Computed values

At the MACE-MPA-0+D3(BJ) (machine-learned potential) level, Zr₃S₂Se₄ (space group P3m1) (remark: without LO-TO splitting) shows a highest zone-center phonon frequency of 305 cm⁻¹.

According to PBEsol, ScHfAu₄ (space group P4/mmm) has a resistivity times mean free path, ρλ (in the basal plane) of 17.54 10⁻¹⁶ Ω m², a resistivity times mean free path, ρλ (along c) of 148.4 10⁻¹⁶ Ω m² and a Poisson's ratio (Hill average) of 0.323.

According to r2SCAN, CsAcF₄ (space group P4/mmm) (+2% uniaxial deformation along [001]) has a lattice constant a of 4.236 Å, a lattice constant c of 7.138 Å, a density of 5.650 g/cm³, a mean distance to the nearest neighbour of 2.616 Å, a shortest distance from F to its first shell of neighbours of 2.531 Å and a longest distance from F to its first shell of neighbours of 3.043 Å.

According to HSE06, ordered Sr₀.₅Ba₀.₅O (space group I4₁/amd) has a calculated smallest direct gap of 3.824 eV.

At the PBEsol level, CaV2O6 (space group C2/m) (remark: without LO-TO splitting) shows a highest zone-center phonon frequency of 996 cm⁻¹. As measured, it has a highest zone-centre phonon of 958 cm⁻¹ (powder, Raman spectroscopy).

According to MACE-MPA-0 (machine-learned potential), ordered BaSn₀.₅Ge₀.₅ (space group Amm2) (under biaxial strain of +2.25% in the (001) plane, other dimensions fixed) (remark: without LO-TO splitting) has a highest zone-center phonon frequency of 134 cm⁻¹.

At the r2SCAN level, CoCu₅ (space group C2/m) shows a net magnetic moment of 0.3 μB per atom.

At the r2SCAN level, PbMgSeTe (space group R3m) shows a volume of 28 Å³ per atom.

According to HSE12s, FrRbSe₄ (space group C2/m) (remark: doubtful: it relaxed to a cell whose proportions differ from the given one's by over 8%) has a volume of 36 Å³ per atom.

According to rVV10, diindium pentatelluride (space group C2/m) (+0.75% uniaxial deformation along [010]) has a volume of 36 Å³ per atom. Experimentally, unstrained In2Te5 (C2/c) has a volume of 35.19 Å³/atom (diffraction).

According to DD-r2SCANH, KTlO2 (space group P-3m1) (on the lattice of KInO2) has a calculated band gap of 3.1 eV.

According to MACE-MPA-0 (machine-learned potential), NbNi₂ (space group P6/mmm) has a lowest optical phonon at the zone centre (negative if imaginary) of 103.1 cm⁻¹.

At the BEEF-vdW level, HgCd₃S₃Se (space group R3m) (remark: without LO-TO splitting) shows a highest zone-center phonon frequency of 272 cm⁻¹.

According to PBEsol, BaMg₂O₃ (space group Immm) (biaxially strained by -2.25% in the (010) plane) has an energy relative to the unstrained cell of 9.247 meV/atom and a mean in-plane stress, positive in tension of -5.170 GPa.

According to PBEsol, Hf₂Mn₂Al₃ (space group P6/mmm) (remark: not the ground state) has a formation energy of -0.1 eV per atom.

At the HISS+SOC level, MgAu₂Al (space group P4/mmm) shows a volume of 16 Å³ per atom.

According to HSE06, In6BiPt3 (space group Cm) (remark: doubtful: the cell and its end members may not have kept one structure) has an energy of mixing from In3Bi2 and In3Pt2 in the P-3m1 structure of 94.35 meV/atom.

At the HSE06+D3 level, RuO4 (space group C2/c) (at 1.5 GPa) (remark: without LO-TO splitting) shows a highest zone-center phonon frequency of 1040 cm⁻¹.

At the PBEsol level, LaScAuSi2 (space group I-4m2) shows a bulk modulus of 101 GPa.

According to HSE06, Fe₆Co₂NiSi₃ (space group Imm2) has a formation energy of -0.3 eV per atom.

According to MACE-MPA-0 (machine-learned potential), LaNb₂Al₄ (space group I4/mmm) has a shear modulus (Hill average) of 58.17 GPa, a Young's modulus (Hill average) of 147.3 GPa, an elastic constant C11 of 165.1 GPa, an elastic constant C12 of 78.61 GPa, an elastic constant C13 of 64.06 GPa and an elastic constant C33 of 202.0 GPa.

At the PBEsol level, ordered Sc₀.₅Al₀.₅N (space group R-3m) (under uniaxial strain of -2.4% in the [11-20] direction, other dimensions fixed) shows an energy relative to the unstrained cell of 9.001 meV/atom and a uniaxial stress, positive in tension of -12.34 GPa.

According to r2SCAN, BeAlSiP₃ (space group Cc) has a hole mass (harmonic mean over directions) of 0.448 m_e and a highest zone-centre vibration of the computed cell of 568.2 cm⁻¹.

According to r2SCAN, CuAu-ordered GaAlN2 (space group P-4m2) (+2.25% shear strain between [100] and [001]) has an energy relative to the unstrained cell of 3.030 meV/atom and a shear stress of 3.949 GPa.

At the optB88-vdW level, CdI2-type silicon disulfide (space group P-3m1) (+1.5% uniaxial deformation along [11-20]) shows a lowest optical phonon at the zone centre (negative if imaginary) of 229.4 cm⁻¹.

According to r2SCAN, ScInAlN₃ (space group P3m1) (remark: without LO-TO splitting) has a highest zone-center phonon frequency of 683 cm⁻¹.

According to r2SCAN+D3(BJ), InAlS3 (space group R3m) (+1.5% biaxial strain in the (0001) plane) has a calculated smallest direct gap of 2.340 eV.

According to LDA, Al3Ga2Sb2As3 (space group Cm) (+1% biaxial strain in the (001) plane) has a calculated band gap of 0.8 eV.

At the PBEsol level, B₁₂SiC (space group R3m) shows a volume of 8 Å³ per atom.

At the HSE06 level, AgInGa₄TeS₃Se₄ (space group Cm) shows a calculated band gap of 1.4 eV.

According to GW (G0W0 from PBEsol), ordered Mg₀.₂Cd₀.₈Se (space group I-4) has a calculated band gap of 1.6 eV.

At the HSE06 level, LaCd₅ (space group P6/mmm) shows a volume of 25 Å³ per atom.